Calculated properties

We ran r2SCAN on KLiCdS2 in I-4m2 (remark: without LO-TO splitting) and found that its highest-frequency Γ mode without LO–TO splitting is 345 cm-1.

We ran r2SCAN on Pr2ScIrO6 (praseodymium scandium iridium oxide) in P21/c (remark: without LO-TO splitting) and found that its highest-frequency Γ mode without LO–TO splitting is 687 cm-1.

We ran r2SCAN on BaReH9 (barium rhenium hydride) in P63/mmc (remark: without LO-TO splitting) and found that its highest-frequency Γ mode without LO–TO splitting is 2130 cm-1. Measurements on it find a highest zone-centre phonon of 1991 cm⁻¹ (powder, Raman spectroscopy).

We ran r²SCAN+rVV10 on Na2Al2O(BO3)2 in P-31c (remark: without LO-TO splitting) and found that its highest-frequency Γ mode without LO–TO splitting is 1288 cm-1.

When CsAuSe2 (cesium gold selenide) in P4/mbm is calculated with r²SCAN+rVV10 (remark: without LO-TO splitting), the highest-frequency Γ mode without LO–TO splitting is 227 cm-1.

We ran HSE06 on NaOCN in R3m (remark: without LO-TO splitting) and found that its highest-frequency Γ mode without LO–TO splitting is 2299 cm-1.

When TaSn6OF15 in Cc is calculated with r²SCAN+rVV10 (remark: without LO-TO splitting), the highest-frequency Γ mode without LO–TO splitting is 857 cm-1.

We ran r²SCAN+rVV10 on Ga2S3 (gallium sulfide) in Cmc21 (remark: without LO-TO splitting) and found that its highest-frequency Γ mode without LO–TO splitting is 419 cm-1. Measurements on Ga2S3 (Cc) find a highest zone-centre phonon of 407 cm⁻¹ (powder, Raman scattering).